- Sn6SiO8 [F-43m]: SevenNet-0 (machine-learned potential) volume 19 Å³ per atom [experiment: Sn6SiO8 (P63mc): volume = 18.77 Å³/atom (diffraction)]
- MgCdSTe [#38]: rVV10+SOC theoretical band gap 0.0 eV